Calculated properties

According to SevenNet-l3i5+D3(BJ) (machine-learned potential), In3AlP4 (#156) has a bulk modulus of 64 GPa.

At the PET-OMAD-S (machine-learned potential) level, Cs2AgInBr3Cl3 (#65) shows a bulk modulus of 23 GPa.

At the DFT (r2SCAN) level, hexagonal CdTe shows a bulk modulus of 40 GPa. When CdTe (cubic, F-43m) is measured, the bulk modulus is 42.4 GPa (298 K).

According to PET-MAD-S 1.6 (machine-learned potential), In4Ga2N3As3 (#8) has a bulk modulus of 91 GPa.

According to DFT (PBE), diamond-cubic Ge (Fd-3m) has a bulk modulus of 60 GPa. In experiments on it, the bulk modulus is 75 GPa (diamond, 300 K).

According to DFT (PBE), SbPbPO6 (#149) has a bulk modulus of 108 GPa.

According to PET-OMat-S (machine-learned potential), CoAg (#187) has a bulk modulus of 125 GPa.

According to DFT (r2SCAN), gray tin (Sn) has a bulk modulus of 44 GPa. When it is measured, the bulk modulus is 43 GPa (diamond cubic (alpha)).